Tb2Hf2O7 [Fd-3m]; DFT (r2SCAN) (remark: 4f moments left out); net magnetization: 0.00 μ_B/atom
Ni5B2(201) surface [C2/c], spin polarization neglected; DFT-PBEsol; surface formation energy: 2.78 J m⁻²
Li2Ga7 [C2/m]; r²SCAN+rVV10; ρ: 4.97 g/cc; decomposition energy (negative if stable): -26 meV/atom; atomization energy per atom: 2.94 eV atom⁻¹
HfZrRu2(331) surface [Fm-3m]; DFT (r2SCAN); surface formation energy: 2.58 J m⁻²
Ho2CuSb4 [P-4m2]; r²SCAN+rVV10; volume: 24.5 Å^3/atom
Ti6Cr7 [R-3m]; DFT-PBEsol; B0: 186 GPa
B11 TiCu; DFT (r2SCAN); formation energy per atom: -0.14 eV atom⁻¹ [measured: formation enthalpy -22.25 kJ/mol (calorimetry)]
MgBiSb [I4/mmm], spin polarization neglected; r²SCAN+rVV10; ρ: 6.50 g/cc; atomization energy per atom: 2.23 eV atom⁻¹; total DOS at the Fermi energy: 0.40 per eV per atom
ZnP [Pbca]; r²SCAN+rVV10; volume: 17.0 Å^3/atom
Mg16W7TeO40 [Fmm2]; r²SCANh; calculated energy gap: 3.82 eV
Ti5TaB3 [C2/m]; DFT (r2SCAN); ρ: 5.69 g/cc; atomization energy per atom: 5.85 eV atom⁻¹; total DOS at the Fermi energy: 0.703 per eV per atom
AgB26N27 [Cm]; hybrid DFT (HSE06); calculated energy gap: 2.08 eV
HgCd7Zn8Te12Se4 [P1]; HSEsol; net magnetization: 0.00 μ_B/atom
Ba2ZnF6 [I4/mmm]; hybrid DFT (HSE06); calculated energy gap: 7.28 eV
AgAu5Ge [P4/mmm]; DFT (r2SCAN); modulus of rigidity (G): 19 GPa; E: 54 GPa
TaSe4(100) surface [P4/mcc]; DFT (r2SCAN); workfunction: 5.43 eV